GaInAsSb (Pmm2), +2% uniaxial strain along [010] by PET-OMat-S (machine-learned potential) (remark: without LO-TO splitting) => highest zone-center phonon frequency 207 cm-1
alpha-stannous oxide (P4/nmm, No. 129), -3% equibiaxial strain in (001) by PBE+D3(BJ) (remark: without LO-TO splitting) => highest zone-center phonon frequency 504 cm-1
Mn₂Fe₂CoNi₃ (P4mm, No. 99) by r2SCAN meta-GGA => density of states within about 0.2 eV of the Fermi level 0.583 states/eV per atom, spin polarisation near the Fermi level -51.11 %, largest spin moment on one atom 3.494 μB
ZrNb₅CN₅ (P4mm, No. 99), under uniaxial strain of -1.6% in the [001] direction by DFT (PBEsol) => lattice constant a 3.134 Å, lattice constant c 13.07 Å, density 8.248 g/cm³, mean distance to the nearest neighbour 2.151 Å, shortest distance from C to its first shell of neighbours 2.111 Å, longest distance from C to its first shell of neighbours 2.216 Å
LaPbAlNbO₆ (F4̄3m, No. 216), at 20 GPa by DFT (PBE) => volume 11 Å³/atom
LaPtSb (F-43m) by DFT (PBEsol) => Poisson's ratio (Hill average) 0.347, longitudinal speed of sound in a polycrystal 3.792 km/s, transverse speed of sound in a polycrystal 1.836 km/s, elastic Debye temperature 208.0 K
wurtzite GaP (P63mc) by DFT-LDA => bulk modulus 92 GPa; vs measured: GaP (F-43m): bulk modulus = 88.7 GPa
vacancy-ordered double perovskite Rb₂WCl₆ by DFT-LDA (remark: doubtful: it includes the strain energy of another functional's geometry) => formation energy -1.6 eV/atom; vs measured: formation enthalpy = -1430 kJ/mol (298 K, combustion calorimetry)
LiPt₆Pd (P4/mmm, No. 123), under uniaxial strain of -1% in the [001] direction by vdW-DF-cx => density of states within about 0.2 eV of the Fermi level 1.065 states/eV per atom
Y5ScTa2O14 (C2/m) by DFT (PBEsol) => density 6.416 g/cm³, mean distance to the nearest neighbour 2.078 Å, lattice constant a 7.236 Å, lattice constant b 10.47 Å, lattice constant c 7.350 Å, β of the conventional cell 90.10 °
Sc2Ga3AlN6 (P2/m) by DFT (PBE) => computed smallest direct gap 1.186 eV
Li₉Si₄ (P6₃/mmc, No. 194) by MACE-MPA-0 (machine-learned potential) => lowest optical phonon at the zone centre (negative if imaginary) 51.33 cm⁻¹
wurtzite InSb (P63mc) by MACE-MPA-0+D3(BJ) (machine-learned potential) => lowest optical phonon at the zone centre (negative if imaginary) 32.19 cm⁻¹
Sn4S3Se2Te3 (Pm), -1.2% uniaxial strain along [010] by PBE+D3(BJ) => volume 26 Å³/atom
InAl₃P₂As₂ (Pm, No. 6) by MS2 => mean electron effective mass 0.34 m_e
GeSi4 (R-3m) by PET-OMAD-S (machine-learned potential) => formation energy 0.0 eV/atom